Computed values

Ga2SnPbSe2 (R3m) by SCAN+rVV10 => DOS within ~0.2 eV of E$_{F}$ 0.240 states/eV per atom
Ir$_{2}$RhZn (Pmm2) by r2SCAN+SOC => volume per atom 13.9 Å³ per atom
Sr$_{2}$CuO$_{4}$ (I4/mmm), at 8 gigapascals by r²SCAN => DOS within ~0.2 eV of E$_{F}$ 0.223 states/eV per atom
La2InTe (P4/mmm) by r2SCAN+rVV10 => theoretical band gap 0.00 eV
BaCaGe4O10 (P1) by LDA (remark: doubtful: it includes the strain energy of another functional's geometry) => E$_{form}$ -2.36 eV atom⁻¹
CdSnS2 (C2/m) by M06-HF => theoretical band gap 3.81 eV
Ga4PAsSb2 (P3m1), on the lattice of In4PAsSb2 by HSEsol => theoretical band gap 0.00 eV
stannite Cu$_{2}$ZnSnS$_{4}$, under uniaxial strain of +3% in the [100] direction by PET-OMat-S (machine-learned potential) => volume per atom 20.5 Å³ per atom [expt.: unstrained Cu2ZnSnS4 (I-4): volume = 20.02 Å³/atom (293 K, diffraction)]